Calculated properties

| crystal | symmetry | functional | result | measured |
|---|---|---|---|---|
| rhombohedral RbScTe<sub>2</sub> | R-3m | DFT-r2SCAN | electronic part of the relative permittivity (ε<sub>el</sub>) 6.97 | - |
| hexagonal AuSiP | P6<sub>3</sub>mc | DFT-r2SCAN | electronic part of the relative permittivity (ε<sub>el</sub>) 12.52 | - |
| monoclinic GeSi<sub>2</sub>O<sub>6</sub> | P2<sub>1</sub>/c | DFT-r2SCAN | electronic part of the relative permittivity (ε<sub>el</sub>) 2.54; frequency of the lowest Γ-point optical mode 65 cm-1; maximum zone-center phonon frequency with LO-TO splitting 1227 cm-1 | - |
| monoclinic HfBr<sub>2</sub>Cl<sub>2</sub> | P2/c | DFT-r2SCAN | electronic part of the relative permittivity (ε<sub>el</sub>) 3.42 | - |
| tetragonal zircon bismuth vanadate | I4<sub>1</sub>/amd | DFT-r2SCAN | electronic part of the relative permittivity (ε<sub>el</sub>) 5.34; minimum optical vibrational frequency 65 cm-1; maximum zone-center phonon frequency with LO-TO splitting 928 cm-1; width of the range with a negative dielectric constant within the 770–1250 cm⁻¹ window 123 cm-1 | - |
| monoclinic magnesium pyrovanadate | C2/m | DFT-r2SCAN | electronic part of the relative permittivity (ε<sub>el</sub>) 4.05; minimum optical vibrational frequency 74 cm-1; maximum zone-center phonon frequency with LO-TO splitting 1033 cm-1; dielectric factor 1/ε∞ − 1/ε0 in the Fröhlich coupling 0.222 | - |
| Cu2ZnSiTe4 | Pmn21 | DFT-r2SCAN | electronic part of the relative permittivity (ε<sub>el</sub>) 10.20; frequency of the lowest Γ-point optical mode 40 cm-1; maximum zone-center phonon frequency with LO-TO splitting 357 cm-1 | - |
| LiSc(SO4)2 | P-4 | DFT-r2SCAN | electronic part of the relative permittivity (ε<sub>el</sub>) 2.23 | - |
| CrVO4-type GaPO4 | Cmcm | DFT-r2SCAN | electronic part of the relative permittivity (ε<sub>el</sub>) 3.09; frequency of the lowest Γ-point optical mode 115 cm-1; maximum zone-center phonon frequency with LO-TO splitting 1223 cm-1 | GaPO4 (P3121): electronic permittivity 2.57 (optical) |
| NaCu3O2 | R-3m | DFT-r2SCAN | electronic part of the relative permittivity (ε<sub>el</sub>) 5.43; minimum optical vibrational frequency 75 cm-1; maximum zone-center phonon frequency with LO-TO splitting 674 cm-1; ν(Na) for oscillation in unison with its own images 204 cm-1 | - |
| orthorhombic Cs<sub>2</sub>NaBAs<sub>2</sub> | Immm | DFT-r2SCAN | electronic part of the relative permittivity (ε<sub>el</sub>) 4.69 | - |
| Li2HfO3 | C2/c | DFT-r2SCAN | electronic part of the relative permittivity (ε<sub>el</sub>) 3.72; minimum optical vibrational frequency 85 cm-1; maximum zone-center phonon frequency with LO-TO splitting 813 cm-1; highest principal index of refraction 1.99; largest principal Born effective charge of Hf 5.81 e | - |
| orthorhombic germanium dibromide | Pnma | DFT-r2SCAN | electronic part of the relative permittivity (ε<sub>el</sub>) 4.47; frequency of the lowest Γ-point optical mode 14 cm-1; maximum zone-center phonon frequency with LO-TO splitting 241 cm-1 | - |
| rhombohedral barium hexafluorohafnate | R-3 | DFT-r2SCAN | electronic part of the relative permittivity (ε<sub>el</sub>) 2.38; frequency of the lowest Γ-point optical mode 93 cm-1; maximum zone-center phonon frequency with LO-TO splitting 595 cm-1 | - |
| tetragonal LaTeCl | P4/nmm | DFT-r2SCAN | electronic part of the relative permittivity (ε<sub>el</sub>) 7.50 | - |
| orthorhombic Rb<sub>3</sub>TaO<sub>4</sub> | Pnma | DFT-r2SCAN | electronic part of the relative permittivity (ε<sub>el</sub>) 2.61 | - |
| monoclinic CaSnP<sub>2</sub>Se<sub>6</sub> | Pc | DFT-r2SCAN | electronic part of the relative permittivity (ε<sub>el</sub>) 7.59; frequency of the lowest Γ-point optical mode 32 cm-1; maximum zone-center phonon frequency with LO-TO splitting 480 cm-1 | - |
| GaF3 | R-3c | DFT-r2SCAN | electronic part of the relative permittivity (ε<sub>el</sub>) 2.26 | - |
| orthorhombic strontium magnesium fluoride | Cmcm | DFT-r2SCAN | electronic part of the relative permittivity (ε<sub>el</sub>) 2.09; frequency of the lowest Γ-point optical mode -111 cm-1; maximum zone-center phonon frequency with LO-TO splitting 653 cm-1 | - |
| RbMgAlF6 | Imma | DFT-r2SCAN | electronic part of the relative permittivity (ε<sub>el</sub>) 1.92; minimum optical vibrational frequency 26 cm-1; maximum zone-center phonon frequency with LO-TO splitting 716 cm-1 | - |
| monoclinic BiAsO<sub>3</sub> | P2<sub>1</sub>/c | HSE06+D3 | electronic part of the relative permittivity (ε<sub>el</sub>) 4.54; frequency of the lowest Γ-point optical mode 36 cm-1; maximum zone-center phonon frequency with LO-TO splitting 801 cm-1; Δn (in-plane) 0.071 | - |
| monoclinic Na<sub>5</sub>LuW<sub>4</sub>O<sub>16</sub> | C2/m | DFT-r2SCAN | electronic part of the relative permittivity (ε<sub>el</sub>) 2.84; frequency of the lowest Γ-point optical mode 50 cm-1; maximum zone-center phonon frequency with LO-TO splitting 1003 cm-1 | - |
| monoclinic Hf(SCN)<sub>2</sub>S | C2/m | DFT-r2SCAN | electronic part of the relative permittivity (ε<sub>el</sub>) 4.74 | - |
| sulvanite-type copper tantalum telluride | - | DFT-PBE | electronic part of the relative permittivity (ε<sub>el</sub>) 9.01; frequency of the lowest Γ-point optical mode 61 cm-1; maximum zone-center phonon frequency with LO-TO splitting 218 cm-1 | - |
| double perovskite Ba<sub>2</sub>InSbO<sub>6</sub> | - | DFT-r2SCAN | electronic part of the relative permittivity (ε<sub>el</sub>) 4.26; frequency of the lowest Γ-point optical mode 59 cm-1; maximum zone-center phonon frequency with LO-TO splitting 750 cm-1; average polar-mode frequency ⟨ω⟩ 171 cm-1 | - |
| rhombohedral Y<sub>2</sub>CI<sub>2</sub> | R-3m | DFT-r2SCAN | electronic part of the relative permittivity (ε<sub>el</sub>) 7.73 | - |
| Tl2BaSrF6 | P4mm | DFT-HSE06 | electronic part of the relative permittivity (ε<sub>el</sub>) 2.62; minimum optical vibrational frequency 29 cm-1; phonon ω<sub>max</sub> 350 cm-1 | - |
| rhombohedral RhBO<sub>3</sub> | R-3c | DFT-r2SCAN | electronic part of the relative permittivity (ε<sub>el</sub>) 6.91; frequency of the lowest Γ-point optical mode 271 cm-1; maximum zone-center phonon frequency with LO-TO splitting 1330 cm-1; average polar-mode frequency ⟨ω⟩ 549 cm-1 | - |
| tetragonal calcium hexafluorozirconate | P4<sub>2</sub>/m | DFT-r2SCAN | electronic part of the relative permittivity (ε<sub>el</sub>) 2.43; frequency of the lowest Γ-point optical mode 77 cm-1; maximum zone-center phonon frequency with LO-TO splitting 640 cm-1; average polar-mode frequency ⟨ω⟩ 104 cm-1 | - |
| triclinic Li<sub>2</sub>Br<sub>3</sub>O<sub>2</sub>(ClO<sub>2</sub>) | P-1 | DFT-r2SCAN | electronic part of the relative permittivity (ε<sub>el</sub>) 3.38 | - |
| LiBO2 | P21/c | DFT-r2SCAN | electronic part of the relative permittivity (ε<sub>el</sub>) 2.50; frequency of the lowest Γ-point optical mode 102 cm-1; maximum zone-center phonon frequency with LO-TO splitting 1603 cm-1 | - |
| SrC4O4 | P4/m | DFT-r2SCAN | electronic part of the relative permittivity (ε<sub>el</sub>) 3.05 | - |